Computed values

Task: estimate the hybrid DFT (HSE06) result for MgCd2STe2 (P3m1).
Answer: calculated maximum bandgap in the neighbourhood of the Fermi energy 1.325 eV and calculated E_gap (HOMO-LUMO) 1.325 eV

Q: What does hybrid DFT (HSE06) give for As substituting for P (site 3 of 3) in In7NP6 (Cm) (1 in 12)?
A: The calculated maximum bandgap in the neighbourhood of the Fermi energy is 0.416 eV and the calculated E_gap (HOMO-LUMO) is 0.416 eV.

Task: estimate the hybrid DFT (HSE06) result for monoclinic zirconium molybdate (C2/c).
Answer: calculated maximum bandgap in the neighbourhood of the Fermi energy 4.352 eV and calculated E_gap (HOMO-LUMO) 4.352 eV

When undoped ZnS (zincblende, F-43m) is measured, the band gap is 3.68 eV (300 K).
Task: estimate the DD-r²SCANH result for Co substituting for Zn in zincblende zinc sulphide (F-43m) (25% Co).
Answer: calculated maximum bandgap in the neighbourhood of the Fermi energy 3.391 eV, calculated E_gap (HOMO-LUMO) 3.391 eV, net spin magnetisation per cell 3 Bohr magnetons and max. atomic spin moment ms 2.619 Bohr magnetons

When undoped Bi2Se3 (trigonal layered, R-3m) is measured, the band gap is 0.2 eV (optical measurement).
Task: estimate the r²SCANh result for a neutral O interstitial in Bi2Se3 (R-3c) (30-atom cell).
Answer: calculated maximum bandgap in the neighbourhood of the Fermi energy 1.185 eV and calculated E_gap (HOMO-LUMO) 1.185 eV

Task: estimate the hybrid DFT (HSE06) result for a neutral vacancy on the Sc sublattice (site 2 of 4) in Sc5Al3N8 (P-4) (32-atom cell) (remark: doubtful: the cell, or its vacuum, may be too small for this result).
Answer: calculated maximum bandgap in the neighbourhood of the Fermi energy 1.460 eV and calculated E_gap (HOMO-LUMO) 0.000 eV

Experimentally, undoped BaGe7P12 (R-3) has a band gap of 1.6 eV (powder, diffuse reflectance).
Task: estimate the r²SCAN+SOC result for Al substituting for Ge (6-fold site) in BaGe7P12 (R-3) (1 in 14).
Answer: calculated maximum bandgap in the neighbourhood of the Fermi energy 1.346 eV and calculated E_gap (HOMO-LUMO) 0.000 eV

Task: estimate the DD-PBE0 result for Ga2B3N5 (Cm).
Answer: calculated maximum bandgap in the neighbourhood of the Fermi energy 4.447 eV and calculated E_gap (HOMO-LUMO) 4.447 eV

Task: estimate the HSE06+D3(BJ) result for a neutral Te vacancy in RhTe6Cl3 (R-3c) (40-atom cell).
Answer: calculated maximum bandgap in the neighbourhood of the Fermi energy 1.545 eV and calculated E_gap (HOMO-LUMO) 1.545 eV

Q: What does PBEsol0 give for SrHfP2O8 (C2/m)?
A: The calculated maximum bandgap in the neighbourhood of the Fermi energy is 7.287 eV and the calculated E_gap (HOMO-LUMO) is 7.287 eV.

Q: What does BEEF-vdW give for In3AlP2As2 (C2)?
A: The calculated maximum bandgap in the neighbourhood of the Fermi energy is 0.737 eV and the calculated E_gap (HOMO-LUMO) is 0.737 eV.

As measured, Mg3V2O8 (Cmce) has an optical gap of 3.85 eV (fundamental absorption boundary, optical absorption).
Task: estimate the DFT (PBEsol) result for magnesium orthovanadate (R-3m).
Answer: calculated maximum bandgap in the neighbourhood of the Fermi energy 3.358 eV and calculated E_gap (HOMO-LUMO) 3.358 eV

Q: What does hybrid DFT (HSE06) give for Ga substituting for Sn in SnGe2Si9 (Cm) (1 in 4) (remark: doubtful: the k-mesh, or the interpolation on it, may be too coarse)?
A: The calculated maximum bandgap in the neighbourhood of the Fermi energy is 0.675 eV.

Task: estimate the HLE16 result for Cl substituting for O (site 1 of 3) in trivanadium heptoxide (Pmmn) (1 in 28).
Answer: calculated maximum bandgap in the neighbourhood of the Fermi energy 0.602 eV and calculated E_gap (HOMO-LUMO) 0.000 eV

Q: What does RS-DDH give for β-CaB2H8 (P4_2/m)?
A: The calculated maximum bandgap in the neighbourhood of the Fermi energy is 7.951 eV and the calculated E_gap (HOMO-LUMO) is 7.951 eV.

Q: What does hybrid DFT (HSE06) give for F substituting for O in MgCoO3 (R-3) (1 in 24) (remark: doubtful: the cell isn't fully relaxed)?
A: The calculated maximum bandgap in the neighbourhood of the Fermi energy is 2.587 eV, the calculated E_gap (HOMO-LUMO) is 2.587 eV, the net spin magnetisation per cell is 7 Bohr magnetons and the max. atomic spin moment ms is 0.991 Bohr magnetons.